RbBrCl2 (space group R-3m) by DFT-LDA (remark: without LO-TO splitting) → highest-frequency Γ mode without LO–TO splitting 285 cm-1
zircon-type hafnium silicate by r²SCAN (remark: without LO-TO splitting) → highest-frequency Γ mode without LO–TO splitting 1032 cm-1; vs observed: highest zone-centre phonon 1022 cm⁻¹ (powder, Raman spectroscopy)
AgAl7 (space group P2/m) by EAM (force field) (remark: without LO-TO splitting) → highest-frequency Γ mode without LO–TO splitting 298 cm-1
Ga2Se2Te (space group I4_1md), -1% strain applied along the [001] axis by r²SCAN (remark: without LO-TO splitting) → highest-frequency Γ mode without LO–TO splitting 286 cm-1
AgHg2InSe4 (space group I-42m), biaxially strained by -3% in the (001) plane, cell otherwise fixed by PET-MAD-S 1.6 (machine-learned potential) (remark: without LO-TO splitting) → highest-frequency Γ mode without LO–TO splitting 215 cm-1
Ir3Ga2Al (space group P4/mmm) by optB88-vdW (remark: without LO-TO splitting) → highest-frequency Γ mode without LO–TO splitting 360 cm-1
SrVF6 (space group R-3m) by HSE (remark: doubtful: the cells may differ in a second way, such as a distortion that only some of them made, so their differences needn't come from the stated change; without LO-TO splitting) → highest-frequency Γ mode without LO–TO splitting 644 cm-1
KCdSbCl6 (space group P312), -2% biaxial strain in the (0001) plane by HSE (remark: without LO-TO splitting) → highest-frequency Γ mode without LO–TO splitting 253 cm-1
Sb4Se3 (space group R-3m), -2% uniaxial strain along [1-100] by optPBE-vdW (remark: without LO-TO splitting) → highest-frequency Γ mode without LO–TO splitting 189 cm-1
RhCu2In (space group P4/mmm), +2.4% strain applied along the [001] axis by SevenNet-l3i5 (machine-learned potential) (remark: without LO-TO splitting) → highest-frequency Γ mode without LO–TO splitting 198 cm-1
Sn4GeS4Se6 (space group P3m1) by r2SCAN+D3(BJ) (remark: without LO-TO splitting) → highest-frequency Γ mode without LO–TO splitting 338 cm-1
SrPdAs (space group P63/mmc), on the lattice of SrPdP by HSE (remark: without LO-TO splitting) → highest-frequency Γ mode without LO–TO splitting 281 cm-1
silicon phosphide (space group C2/m) by PET-MAD-S 1.6+D3(BJ) (machine-learned potential) (remark: without LO-TO splitting) → highest-frequency Γ mode without LO–TO splitting 526 cm-1; vs observed: SiP (Cmc21): highest zone-centre phonon 554 cm⁻¹ (polarised Raman)
6H-silicon carbide (space group P6_3mc) by GFN1-xTB (tight binding) (remark: without LO-TO splitting) → highest-frequency Γ mode without LO–TO splitting 773 cm-1; vs observed: SiC (3-layer polytype, F-43m): highest zone-centre phonon 795 cm⁻¹ (Raman)
magnesium metaborate (space group Cccm) by SevenNet-l3i5 (machine-learned potential) (remark: without LO-TO splitting) → highest-frequency Γ mode without LO–TO splitting 1163 cm-1
Cs2AgRhH6 (space group P-3m1) by WC (remark: without LO-TO splitting) → highest-frequency Γ mode without LO–TO splitting 1818 cm-1
In4AsSb3 (space group Pmm2), +2% biaxial strain in the (001) plane by DFT-LDA (remark: doubtful: differences from other cells or methods may come from unequal k-meshes, smearings or other settings; without LO-TO splitting) → highest-frequency Γ mode without LO–TO splitting 204 cm-1
Sr2Ru2NiIrAs4 (space group C222) by PET-OMat-S (machine-learned potential) (remark: without LO-TO splitting) → highest-frequency Γ mode without LO–TO splitting 262 cm-1
palladium dioxide (space group P-3m1) by rVV10 (remark: doubtful: it relaxed to a cell whose proportions differ from the given one's by over 8%; without LO-TO splitting) → highest-frequency Γ mode without LO–TO splitting 546 cm-1
HgAlSBr (space group P3m1), in the unit cell of HgAlSCl by DFT-LDA (remark: without LO-TO splitting) → highest-frequency Γ mode without LO–TO splitting 523 cm-1
Ca2AgSi (space group Fm-3m) by DFT-LDA (remark: without LO-TO splitting) → highest-frequency Γ mode without LO–TO splitting 230 cm-1
Y2ZrP3 (space group I4/mmm), +0.5% (001) biaxial strain by r²SCAN (remark: without LO-TO splitting) → highest-frequency Γ mode without LO–TO splitting 336 cm-1
Cu2GeTe3 (space group Imm2), -0.75% uniaxial strain along [001] by GGA-PBEsol (remark: without LO-TO splitting) → highest-frequency Γ mode without LO–TO splitting 217 cm-1
TiPb (space group Cmcm) by PET-MAD-S 1.6 (machine-learned potential) (remark: without LO-TO splitting) → highest-frequency Γ mode without LO–TO splitting 229 cm-1
TlLaSTe (space group R3m) by r²SCAN (remark: without LO-TO splitting) → highest-frequency Γ mode without LO–TO splitting 190 cm-1
Sn4S2SeTe (space group P4mm) by SevenNet-0 (machine-learned potential) (remark: without LO-TO splitting) → highest-frequency Γ mode without LO–TO splitting 207 cm-1
K2CaH3F (space group Immm), -0.5% (001) biaxial strain by GGA-PBEsol (remark: without LO-TO splitting) → highest-frequency Γ mode without LO–TO splitting 1301 cm-1
InGa3Se4Te2 (space group Cm) by r²SCAN (remark: without LO-TO splitting) → highest-frequency Γ mode without LO–TO splitting 280 cm-1
NbVB8 (space group C2/m) by r²SCAN (remark: without LO-TO splitting) → highest-frequency Γ mode without LO–TO splitting 884 cm-1
TaIr5Al4 (space group P4/mmm) by GGA-PBEsol (remark: without LO-TO splitting) → highest-frequency Γ mode without LO–TO splitting 450 cm-1
La3Hg2 (space group I4/mmm) by HSE (remark: without LO-TO splitting) → highest-frequency Γ mode without LO–TO splitting 94 cm-1
Zn2SeS (space group R3m) by GGA-PBEsol (remark: without LO-TO splitting) → highest-frequency Γ mode without LO–TO splitting 245 cm-1